First-principles data

LiNbO3-type LiTaO<sub>3</sub>, substitutional mercury impurity at the lithium site (Hg<sub>Li</sub>), 1-in-8 replacement / HSE06@PBE / theoretical widest gap in the density of states around E<sub>F</sub> 3.550 eV / theoretical occupied-unoccupied gap 1.058 eV / total spin magnetic moment of the cell 1 Bohr magnetons / largest local magnetic moment (spin contribution) 0.356 Bohr magnetons; vs experimental value: undoped LiTaO3 (R3c): band gap 4.7 eV
HfTi3O8 in Cm / HSE / theoretical widest gap in the density of states around E<sub>F</sub> 3.815 eV / theoretical occupied-unoccupied gap 3.815 eV
alpha-CdSO4, Cu substitutional on Cd, substitution level 1/4 / r2SCANh (remark: doubtful) / theoretical widest gap in the density of states around E<sub>F</sub> 2.351 eV
W4Se7Te in P3m1, neutral Se vacancy (site 5 of 7), 36-atom cell / HSEsol / theoretical widest gap in the density of states around E<sub>F</sub> 0.871 eV / theoretical occupied-unoccupied gap 0.871 eV
rhombohedral Zr<sub>3</sub>Ge<sub>3</sub>N<sub>8</sub> in R3, rhombohedral, neutral vacant germanium site (Va<sub>Ge</sub>), 28-atom simulation cell / PBE0@PBE (remark: doubtful) / theoretical widest gap in the density of states around E<sub>F</sub> 1.281 eV
trigonal MgZn<sub>3</sub>O<sub>4</sub> in P3m1, trigonal, substitutional yttrium impurity at the magnesium site (Y<sub>Mg</sub>), 1-in-4 replacement / LAK / theoretical widest gap in the density of states around E<sub>F</sub> 1.709 eV / theoretical occupied-unoccupied gap 0.000 eV; vs experimental value: MgZn3O4 (alloy, P63mc): band gap 3.83 eV (film, optical absorption)
β-Si<sub>3</sub>N<sub>4</sub>, neutral oxygen at an interstitial site (O<sub>i</sub>), 28-atom simulation cell / r²SCAN / theoretical widest gap in the density of states around E<sub>F</sub> 4.035 eV / theoretical occupied-unoccupied gap 4.035 eV; vs experimental value: undoped Si3N4 (amorphous): band gap 5.0 eV (stoichiometric)
tetragonal GeSiO<sub>4</sub> in P-42<sub>1</sub>m, tetragonal, substitutional antimony impurity at the germanium site (Sb<sub>Ge</sub>), 1-in-4 replacement / SCAN / theoretical widest gap in the density of states around E<sub>F</sub> 2.315 eV / theoretical occupied-unoccupied gap 0.000 eV
trigonal GeSi<sub>5</sub>C<sub>6</sub> in P3m1, trigonal, substitutional nitrogen impurity at the carbon site (N<sub>C</sub>) (site 6 of 6), 1-in-24 replacement / PBEsol0 / theoretical widest gap in the density of states around E<sub>F</sub> 1.944 eV / theoretical occupied-unoccupied gap 0.000 eV
trigonal RbAu<sub>3</sub>Se<sub>2</sub> in P-3m1, trigonal, substitutional antimony impurity at the selenium site (Sb<sub>Se</sub>), 1-in-12 replacement / revPBE+D3(BJ) / theoretical widest gap in the density of states around E<sub>F</sub> 1.508 eV / theoretical occupied-unoccupied gap 0.000 eV
monoclinic Sn<sub>2</sub>ZnO<sub>3</sub> in P2<sub>1</sub>/m, monoclinic, substitutional cadmium impurity at the zinc site (Cd<sub>Zn</sub>), 1-in-4 replacement / PBE0@PBE / theoretical widest gap in the density of states around E<sub>F</sub> 1.836 eV / theoretical occupied-unoccupied gap 1.836 eV
triclinic GaAlO<sub>3</sub> in P1, triclinic, neutral vacant gallium site (Va<sub>Ga</sub>) (4-fold site), 30-atom simulation cell / GGA-PBEsol / theoretical widest gap in the density of states around E<sub>F</sub> 2.989 eV / theoretical occupied-unoccupied gap 0.043 eV; vs experimental value: GaAlO3 (alloy, R-3c): band gap 6.45 eV (film, XPS energy-loss onset)
Zr3S2Se4 in P-3m1 / PBE0@PBE / theoretical widest gap in the density of states around E<sub>F</sub> 1.858 eV / theoretical occupied-unoccupied gap 1.858 eV
triclinic GeSi<sub>5</sub> in P-1, triclinic, neutral vacant germanium site (Va<sub>Ge</sub>), 24-atom simulation cell / HSE06@PBE (remark: doubtful: the cell, or its vacuum, may be too small for this result) / theoretical widest gap in the density of states around E<sub>F</sub> 0.773 eV / theoretical occupied-unoccupied gap 0.773 eV
SiC in P3m1, P substituting for C (site 2 of 5), 1 in 20 / GFN1-xTB (tight binding) / theoretical widest gap in the density of states around E<sub>F</sub> 1.252 eV / theoretical occupied-unoccupied gap 0.000 eV; vs experimental value: undoped SiC (2H, P63mc): band gap 3.3 eV (298 K, indirect, approximate)
rhombohedral In<sub>2</sub>Ga<sub>5</sub>P<sub>5</sub>As<sub>2</sub> in R3m, rhombohedral, substitutional selenium impurity at the arsenic site (Se<sub>As</sub>) (site 2 of 2), x_Se = 16.7% / r2SCAN+rVV10 / theoretical widest gap in the density of states around E<sub>F</sub> 0.914 eV / theoretical occupied-unoccupied gap 0.000 eV
Sn3GeO8 in Immm / r²SCAN / theoretical widest gap in the density of states around E<sub>F</sub> 1.721 eV / theoretical occupied-unoccupied gap 1.721 eV
tetragonal MgCdGe<sub>2</sub>As<sub>4</sub> in I-4, tetragonal, neutral vacant cadmium site (Va<sub>Cd</sub>), 32-atom simulation cell / GGA-PBEsol / theoretical widest gap in the density of states around E<sub>F</sub> 0.200 eV / theoretical occupied-unoccupied gap 0.000 eV
NbW2ReS8 in Pmm2, orthorhombic / HSE06@PBE (remark: doubtful: the step to a band edge, which was taken from another method's bands, may not hold here) / theoretical widest gap in the density of states around E<sub>F</sub> 1.102 eV / theoretical occupied-unoccupied gap 1.102 eV
Ge3Si5 in R3m / vdW-DF-cx / theoretical widest gap in the density of states around E<sub>F</sub> 0.301 eV / theoretical occupied-unoccupied gap 0.301 eV
β-Ge3N4 in P63/m, neutral N vacancy (site 2 of 2), 28-atom cell / GGA-PBEsol / theoretical widest gap in the density of states around E<sub>F</sub> 0.504 eV / theoretical occupied-unoccupied gap 0.000 eV
tetragonal Al<sub>2</sub>GaN<sub>3</sub> in I4/mmm, tetragonal / HSEsol / theoretical widest gap in the density of states around E<sub>F</sub> 3.938 eV / theoretical occupied-unoccupied gap 3.938 eV; vs experimental value: Al2GaN3 (alloy, P63mc): band gap 4.87 eV (film, optical transmittance and reflectance)
monoclinic Hf<sub>2</sub>TiVO<sub>8</sub> in P2/m, monoclinic, neutral vanadium-on-hafnium antisite defect, 24-atom simulation cell / GGA-PBE / theoretical widest gap in the density of states around E<sub>F</sub> 1.019 eV / theoretical occupied-unoccupied gap 0.049 eV
orthorhombic C in Fmmm, orthorhombic / PBE0 / theoretical widest gap in the density of states around E<sub>F</sub> 0.605 eV / theoretical occupied-unoccupied gap 0.605 eV; vs experimental value: C (diamond): band gap 5.47 eV (near room temperature)